Calculated properties

At the r2SCAN level, Au-197 Moessbauer spectrometry of monoclinic Ba8PdPtAu2 [P2/m] shows a quadrupole splitting ΔEQ of Au of 1.00 mm/s, a Vzz(Au) of 8.85 ×10²¹ V/m² and an Au-site field-gradient asymmetry parameter of 0.62.

At the r2SCAN level, monoclinic Mg8IrAu2 [C2/m] shows a Vzz(Ir) of -7.41 ×10²¹ V/m², an Ir-site field-gradient asymmetry parameter of 0.33, an absolute value of eQV_zz/h at the iridium nucleus of 146 MHz, a highest Ir NQR frequency of 74.4 MHz, a Vzz(Au) of 12.7 ×10²¹ V/m² and an Au-site field-gradient asymmetry parameter of 0.55.

At the evGW0 level, BaSrTi2O6 [Fm-3m] (on the r2SCAN structure) shows a calculated smallest direct gap of 3.66 eV. Experimentally, BaSrTi2O6 (alloy, Pm-3m) has a smallest direct gap of 3.96 eV (film, optical transmittance).

At the r2SCAN level, trigonal Co2IrSb6 [P-31m] shows a Vzz(Ir) of -2.04 ×10²¹ V/m² and an Ir-site field-gradient asymmetry parameter of 0.00.

At the r2SCAN with HSE06 band edges level, a Nb-for-Hf substitution (Nb(Hf)) in cubic hafnium(IV) nitride (equilibrated with the crystal's decomposition phases) shows a charge-state +1 formation energy (EF at the VB maximum) of -0.58 eV, a charge-state 0 formation energy (EF at the VB maximum) of 1.33 eV, a charge-state -1 formation energy (EF at the VB maximum) of 3.34 eV, a charge-state -2 formation energy (EF at the VB maximum) of 5.54 eV and a charge-state -3 formation energy (EF at the VB maximum) of 7.70 eV.

At the r2SCAN level, Au-197 Moessbauer spectrometry of tetragonal MgAuZn [I4mm] shows a quadrupole splitting ΔEQ of Au of -1.66 mm/s, a Vzz(Au) of -15.7 ×10²¹ V/m² and an Au-site field-gradient asymmetry parameter of 0.00.

According to r2SCAN, tetragonal Mg2RhPt [P4/mmm] has a Vzz(Pt) of 7.74 ×10²¹ V/m² and a Pt-site field-gradient asymmetry parameter of 0.00.

At the HSE06 level, a film of ZnSnP2(101) [I-42d] on CuInSe2(101) [I-42d], lattice match 2 (remark: this method missed its lab check) shows a valence band offset Ev(film) − Ev(substrate) of 0.06 eV.

At the r2SCAN level, Au-197 Moessbauer spectrometry of monoclinic Mg4Au2In5 [P2/m] shows a quadrupole splitting ΔEQ of Au of 1.84 mm/s, a Vzz(Au) of 16.6 ×10²¹ V/m² and an Au-site field-gradient asymmetry parameter of 0.53.

According to r2SCAN+rVV10, monoclinic Ba6IrO2 [C2/c] has a Vzz(Ir) of 9.42 ×10²¹ V/m², an Ir-site field-gradient asymmetry parameter of 0.64, an absolute value of eQV_zz/h at the iridium nucleus of 186 MHz and a highest Ir NQR frequency of 99.1 MHz.

According to r2SCAN, monoclinic Cu2MnGeTe2S2 [C2] has a 1D u_rms(Cu) at 298 K of 0.131 angstrom, a 1D u_rms(Mn) at 298 K of 0.120 angstrom, a 1D u_rms(Ge) at 298 K of 0.096 angstrom, a 1D u_rms(Te) at 298 K of 0.103 angstrom and a 1D u_rms(S) at 298 K of 0.102 angstrom.

At the r2SCAN+rVV10 with HSE06 band edges level, a film of KHoS2(10-14) [R-3m] on PbS(110) [Fm-3m] (remark: 4f levels left out; this method missed its lab check) shows a conduction band offset Ec(film) − Ec(substrate) of 1.76 eV.

At the r2SCAN with HSE06 band edges level, Nb on Zn's site in Ba3ZnNb2O9 [P-3m1] (remark: further charges may be stable) shows an ε(3+/2+) − Ev of 3.82 eV, an Ec − ε(3+/2+) of 0.53 eV, an ε(2+/0) − Ev of 3.87 eV and an Ec − ε(2+/0) of 0.49 eV.

At the DD-RSH-CAM level, C on Bi's site in Sr2MgBiSb [Cmc21] (remark: further charges may be stable) shows an ε(0/-) − Ev of 0.50 eV and an Ec − ε(0/-) of 0.75 eV.

According to r2SCAN + spin-orbit coupling, tetragonal CoNiPt4 [P4/mmm] has a magnetocrystalline anisotropy energy per unit volume of -4.27 MJ/m³ and a magnetic anisotropy ΔE of -1.1 meV per magnetic atom.

At the r2SCAN + spin-orbit coupling level, tetragonal FeNi2CuN [P4/mmm] shows a magnetocrystalline anisotropy energy per unit volume of 0.13 MJ/m³ and a magnetic anisotropy ΔE of 0.043 meV per magnetic atom.

According to r2SCAN + spin-orbit coupling, hexagonal Hf3Zr3MnBi2 [P-62m] has a magnetocrystalline anisotropy energy per unit volume of 0.89 MJ/m³ and a magnetic anisotropy ΔE of 1.1 meV per magnetic atom.

At the r2SCAN level, RuIr3O8 [Immm] shows a paramagnetic Curie temperature θp of 43 K.

At the r2SCAN level, CrMn3P4 [Pm] shows a bulk modulus under hydrostatic loading of 20.9 GPa.

According to r2SCAN, monoclinic Ti2Ni2IrPtGa2 [Pm] has a mean Bader effective charge QB of Ti of 1.50 e, a mean Bader effective charge QB of Ni of -0.32 e, a mean Bader effective charge QB of Ir of -1.50 e, a mean Bader effective charge QB of Pt of -1.44 e and a mean Bader effective charge QB of Ga of 0.29 e.

At the r2SCAN + spin-orbit coupling level, Cs2AgVCl6 [C2/m] shows a V orbital moment for magnetization along [1 0 −0.02] of -0.040 μB.

At the r2SCAN level, orthorhombic Sr3Au2Zn9 [Immm] shows a Vzz(Au) of 26.5 ×10²¹ V/m², an Au-site field-gradient asymmetry parameter of 0.53, an absolute value of eQV_zz/h at the gold nucleus of 351 MHz and a highest Au NQR frequency of 184 MHz.

According to r2SCAN, monoclinic ScHf2TiN4 [P2/m] has an elastic tensor component C35 of -4.3 GPa.

At the r2SCAN + spin-orbit coupling level, tetragonal Zr3FeZn2 [P4/mmm] shows a magnetocrystalline anisotropy energy per unit volume of 0.12 MJ/m³ and a magnetic anisotropy ΔE of 0.081 meV per magnetic atom.

At the r2SCAN level, the 193Ir Mössbauer spectrum of RhIr4 [I4/m] shows a quadrupole splitting ΔEQ of Ir of -0.15 mm/s.

According to r2SCAN + spin-orbit coupling, cubic ScCoPdGa [F-43m] has a magnetocrystalline anisotropy energy per unit volume of -0.55 MJ/m³.

According to r2SCAN, tetragonal Mn6AlGe [P4/mmm] has a net magnetic moment μ of 0.39 μB/atom.

At the r2SCAN + spin-orbit coupling level, rhombohedral RbRhF6 [R-3] shows a Rh orbital moment for magnetization along [1 −0.16 0.58] of 0.138 μB, a F orbital moment for magnetization along [1 −0.16 0.58] of 0.016 μB, a Rh orbital moment for magnetization along [0.60 1 0.01] of 0.140 μB and a F orbital moment for magnetization along [0.60 1 0.01] of 0.013 μB.

According to r2SCAN, tetragonal In2IrO6 [P42/mnm] has a 1D u_rms(In) at 0 K of 0.034 angstrom, a 1D u_rms(Ir) at 0 K of 0.025 angstrom and a 1D u_rms(O) at 0 K of 0.056 angstrom.

At the HSE06 + spin-orbit coupling level, conduction electrons in hexagonal gallium(III) sulfide [P61] shows a thermopower at 600 K for a doping level of 1e+18 cm⁻³ of -424 μV/K, a thermopower at 600 K for a doping level of 1e+19 cm⁻³ of -233 μV/K and a thermopower at 600 K for a doping level of 1e+20 cm⁻³ of -91 μV/K.

At the r2SCAN+rVV10 with HSE06 band edges level, ML Bi2Se3 supported on As(0001) (remark: this method failed a lab check: a barrier's change between two contacts, against spectra) shows an electron injection barrier of -0.813 eV.

At the r2SCAN+U level, tetragonal K2CuZnF6 [P4/mbm] shows a first-neighbor distance r(Cu–F) of 1.88 angstrom, a first-neighbor distance r(Zn–F) of 2.01 angstrom and a first-neighbor distance r(K–F) of 2.84 angstrom.